crystal; symmetry; system; method; remark; result; experimental value
alpha-quartz GeO2; P3121; (10-11) surface, 13.8 Å film; DFT-HSE06; -; calculated energy band gap 2.16 eV; bulk GeO2 (hexagonal, quartz type, P3121): band gap 6.6 eV
tetragonal HfTiMoCu (110) surface; No. 99; t_film = 9.1 Å; DFT-HSE06; -; calculated energy band gap 0.00 eV; -
orthorhombic LaYPd2In4; No. 38; -; DFT-HSE06; -; calculated energy band gap 0.00 eV; -
monoclinic Mg2La8In (001) surface; No. 12; t_film = 22.8 Å; SOGGA; -; work function φ 2.99 eV; -
hexagonal MgAu2Ga (10-10) surface; No. 194; t_film = 11.4 Å; DFT-r2SCAN; -; surface formation energy 1.30 J/m²; -
rhombohedral SrCaRhGa; No. 160; -; DFT-PBEsol; -; compression modulus 29 GPa; -
Pb2AsI; R3m; neutral I vacancy, 28-atom cell, from the pure elements; DFT-r2SCAN; -; formation energy E_f 2.30 eV; -
orthorhombic TiVGe (001) surface; No. 62; t_film = 8.0 Å; DFT-r2SCAN; -; "⟨d_NN⟩ 2.531 Å; slab thickness d between the centres of the outermost atoms 6.402 Å; min. internuclear distance 2.492 Å"; -
tetragonal Nb7V; No. 139; neutral Nb-site vacancy (v_Nb) (next to 12 Nb and 2 V), simulation box of 32 atoms; DFT-r2SCAN; doubtful: the result may have an error that comes from the set-up or the analysis; mean radial shift ⟨Δr⟩ of the defect's first neighbours (negative if inward) -0.013 Å; -
K2AuCoO4; Amm2; -; DFT-r2SCAN; doubtful; m_e* 4.46 m₀; -
orthorhombic MgCd2SSe2; No. 36; Te at the Se position (Te_Se), sublattice concentration 1/12; DFT-HSE06; -; "calculated width of the largest electronic gap close to E_F 2.325 eV; calculated HOMO-LUMO gap 2.325 eV"; -
tetragonal Ti2PdCu2; No. 129; -; DFT-HSE06; -; calculated energy band gap 0.00 eV; -
NbWS3Se; -; sheet; HSEsol+SOC; doubtful; work function φ 6.15 eV; -
tetragonal Pd4Te (001) surface; No. 114; t_film = 11.5 Å; DFT-r2SCAN; -; DOS within ~0.2 eV of E_F 0.612 states/eV per atom; -
SrPdBi2O6; R3; Ag substituting for Pd, 1 in 4; DFT-HSE06; doubtful: it includes the strain energy of another functional's geometry; substitutional energy 1.05 eV; -
orthorhombic YIrSi (010) surface; No. 62; t_film = 8.4 Å; TASK; -; DOS within ~0.2 eV of E_F 0.471 states/eV per atom; -
monoclinic RhZn2Ga (010) surface; No. 11; t_film = 4.1 Å; DFT-PBEsol; -; surface formation energy 1.30 J/m²; -
tetragonal WRu2Si; No. 123; -; PBEsol+DMFT; -; "largest long-lived d-shell local moment in the paramagnetic state 0.064 Bohr magnetons; largest unscreened (instantaneous) d-shell local moment 1.454 Bohr magnetons; quasiparticle mass renormalization 1.075"; -
orthorhombic Rh2Ge; No. 62; -; DFT-r2SCAN; -; cell volume per atom 13.9 Å³/atom; volume 13.73 Å³/atom (diffraction)
PdSnSe3; P21/m; sheet, 2 layers; rVV10; -; calculated energy band gap 0.00 eV; -
monoclinic GeSi5; No. 3; -; DFT-HSE06; -; "calculated width of the largest electronic gap close to E_F 1.058 eV; calculated HOMO-LUMO gap 1.058 eV"; -
rhombohedral MnV2ZrO6; No. 146; neutral antisite Mn on the Zr sublattice (Mn_Zr), pure-element reservoirs, 40-atom supercell; DFT-HSE06; doubtful: it includes the strain energy of another functional's geometry; formation energy E_f 5.60 eV; -
Heusler ScPd2Sn (110) surface; No. 225; t_film = 4.6 Å; DFT-HSE06; -; calculated energy band gap 0.00 eV; bulk ScPd2Sn (BiF3 type, Fm-3m): band gap 0 eV (a metal, no gap)
Mo3Ni; Pm-3n; Pb substituting for Mo, 1 in 24; mBEEF; -; DOS within ~0.4 eV of E_F 0.977 states/eV per atom; -